Simulation summary

According to r²SCAN, cubic LaNi4Mn3O12 in Im-3 has a heat of formation of -1.81 eV/atom.
At the r2SCAN+D3 level, hexagonal Lu2N2(CN2)3 in P6/mmm shows a magnetization M of 0.00 Bohr magnetons per atom.
According to r²SCAN, tetragonal Fe2VAl in I4/mmm has a magnetization M of 0.00 Bohr magnetons per atom.
According to r2SCAN linear response, CuCoMn2Se4 in I-4 (transition: Curie) has a Weiss constant θ from linear-response Jij of -457 K, a magnon bandwidth from linear-response theory of 170 meV and a Dsw (linear response) of 548 meV Å².
At the HSE06 level, rhombohedral LiScS2 in R-3m shows a calculated smallest direct gap of 3.65 eV.
At the r2SCAN+rVV10 level, CsPbCo2O6 in P312 shows a heat of formation of -1.25 eV/atom.
According to r²SCAN, monoclinic ScAl3O6 in P2 has a calculated band gap Eg of 5.42 eV.
When Cr2N (P-31m) is measured, the volume is 9.97 Å³/atom (diffraction). According to r²SCAN, trigonal chromium heminitride in P-31m has a cell volume per atom of 10.4 Å3/atom.
According to HSE06, NaNiF2 in P4/mmm has a calculated smallest direct gap of 2.13 eV.
At the r2SCAN+U level, orthorhombic VReCl6 in Pnnm shows a magnetization M of 0.75 Bohr magnetons per atom.
According to r²SCAN, tetragonal Sr2FeTiO6 in P4/mmm has a heat of formation of -2.86 eV/atom.
According to r²SCAN, monoclinic RbAg3Se2 in C2/m has a heat of formation of -0.52 eV/atom.
At the r2SCAN+U+rVV10 level, tetragonal KMn2Cl6 in I-42m shows a cell volume per atom of 24.8 Å3/atom.
According to r2SCAN+U, h-FeScO3 has a cell volume per atom of 11.1 Å3/atom.
According to r²SCAN, orthorhombic GdNbReB6 in Pmma has a heat of formation of -0.67 eV/atom.
At the HSE06 level, rhombohedral BiIn2Te2 in R-3m shows a calculated smallest direct gap of 0.27 eV.
According to r²SCAN, hexagonal Ti3Pd3SiP2 in P-62m has a heat of formation of -0.95 eV/atom.
At the r²SCAN level, Pb2ZnWO6 in C2 shows a heat of formation of -1.80 eV/atom.
At the r²SCAN level, orthorhombic ReNF in Pna2_1 (NM calculation) shows a heat of formation of -0.62 eV/atom.
According to PBE, tetragonal copper iron tin sulphide in I-42m has a site magnetic moment (max.) of 2.98 Bohr magnetons, a μ_0M_s of 0.00 T, an abs((N_↑ − N_↓)/(N_↑ + N_↓)) at EF of 0.0 % and an energy gain of the FM state over the most stable alternative spin configuration of -36 meV per magnetic atom.
At the r²SCAN level, hexagonal TlAuTe in P6_3/mmc (NM calculation) shows a cell volume per atom of 30.4 Å3/atom.
At the r²SCAN level, orthorhombic LaMnAl in Amm2 shows a site magnetic moment (max.) of 4.17 Bohr magnetons, a μ_0M_s of 0.17 T, an abs((N_↑ − N_↓)/(N_↑ + N_↓)) at EF of 17 % and an energy gain of the FM state over the most stable alternative spin configuration of -128 meV per magnetic atom.
According to r2SCAN+rVV10, CsCuThTe3 in Cmcm has a cell volume per atom of 35.9 Å3/atom.
At the r²SCAN level, orthorhombic Ag2Cu7O8 in Cmm2 shows a calculated smallest direct gap of 0.70 eV.
According to PBE, rhombohedral potassium bromate in R3m has a magnetization M of 0.00 Bohr magnetons per atom.
At the r2SCAN+rVV10 level, tetragonal KNiI4 in I4_1/a shows a cell volume per atom of 39.8 Å3/atom.
At the r²SCAN level, beta1-NdMg3 shows a ρ of 3.55 g cm⁻³, an energy above the convex hull of competing phases of -36 meV atom⁻¹ and an electronic density of states at the Fermi level N(EF) of 0.45 per eV per atom.
At the r2SCAN+U level, tetragonal KFe2OF5 in P4/mmm shows a heat of formation of -2.55 eV/atom.
At the r²SCAN level, tetragonal ScNiSi in P4/nmm (remark: the magnetic order is undecided) shows a site magnetic moment (max.) of 0.54 Bohr magnetons, a μ_0M_s of 0.17 T, an abs((N_↑ − N_↓)/(N_↑ + N_↓)) at EF of 15 % and an energy gain of the FM state over the most stable alternative spin configuration of 2 meV per magnetic atom.
According to PBE, orthorhombic Ti3Mn4Os2Si3 in Imm2 has a cell volume per atom of 12.7 Å3/atom.
According to r²SCAN, trigonal lutetium trichloride in P-31m has a magnetization M of 0.00 Bohr magnetons per atom.
At the r²SCAN level, Sc2Cl3 in C2/m shows a heat of formation of -2.01 eV/atom.